Simulation summary

r2SCAN run on Ni5Pd3 (R-3m) finished: bulk modulus B = 186 GPa
r2SCAN run on Ir (iridium) (Pm-3n, cubic) finished: computed band gap Eg = 0.0 eV [measured: Ir (Fm-3m): band gap = 0 eV (a metal, no gap)]
r2SCAN run on YWO4 (P-1, triclinic) finished: computed band gap Eg = 1.3 eV
r2SCAN run on Na3VO4 (Pnma) finished: volume per atom = 15 Å3/atom
r2SCAN run on RhSn2 (I4/mcm), (101) surface finished: WF = 4.4 eV
r2SCAN run on Sc2Nb2F13 (P1, triclinic) (remark: the magnetic order is undecided) finished: maximum atomic magnetic moment μ_max = 0.93 Bohr magnetons, magnetic polarization J = 0.00 T, magnetic energy difference ΔE = E_other − EFM (lowest-energy other order) = -0.7 meV per magnetic atom
r2SCAN+rVV10 run on CsScHf3N5 (P2/m, monoclinic) finished: net magnetization = 0.0 Bohr magnetons per atom
r2SCAN run on K12BaY13SbS25 (R3, rhombohedral), neutral S vacancy finished: change in net spin moment caused by a single vacancy = 0.00 Bohr magnetons
HSE06 run on KScO2 (R-3m, rhombohedral) finished: computed direct band gap = 5.90 eV
r2SCAN+rVV10 run on KSr3N6 (P4/nmm, tetragonal) finished: density = 3.36 g cm⁻³, decomposition energy (negative if stable) = 42 meV atom⁻¹, energy of cohesion = 4.17 eV per atom, total DOS at the Fermi energy = 0.30 per eV per atom
r2SCAN+rVV10 run on Ca2Cd2As2Se (R-3m, rhombohedral), (0001) surface plane finished: γ_surf = 0.7 J m⁻²
HSE06 run on Ti3WN6 (Ia-3, cubic) finished: computed direct band gap = 1.55 eV
r2SCAN+rVV10 run on CsNbWO5F2 (P1) finished: volume per atom = 16 Å3/atom
r2SCAN+rVV10 run on RbAgZrSeS2 (Cmcm, orthorhombic), neutral Ag vacancy, silver chemical potential at its upper limit finished: E_form = 0.2 eV
r2SCAN run on LaAgO3 (Pbcm, orthorhombic) finished: density = 6.53 g cm⁻³, decomposition energy (negative if stable) = -8 meV atom⁻¹, energy of cohesion = 5.06 eV per atom
r2SCAN run on NaSn2(PO4)3 (R-3) finished: net magnetization = 0.0 Bohr magnetons per atom
r2SCAN run on TiAsS2 (P-3m1, trigonal), (0001) surface plane finished: WF = 5.9 eV
r2SCAN+rVV10 run on Nd2GeS (C2/c, monoclinic) finished: formation energy per atom = -1.7 eV per atom
r2SCAN run on AlSi2C2N (Cmc21), (010) surface finished: VBM depth below vacuum = 5.7 eV
r2SCAN+rVV10 run on YCuAs2 (P4/nmm, tetragonal), (112) surface plane finished: γ_surf = 1.2 J m⁻²
HSE06 run on SnGe6Si (P-42m, tetragonal) finished: net magnetization = 0.0 Bohr magnetons per atom
HSE06 run on Sn7Nb12O44 (P-1, triclinic) finished: computed direct band gap = 4.23 eV
r2SCAN run on SrSnN2 (I-42d, tetragonal) finished: formation energy per atom = -0.5 eV per atom
rev-vdW-DF2 run on Pb6Zr5Se16 (C2/m, monoclinic) finished: net magnetization = 0.0 Bohr magnetons per atom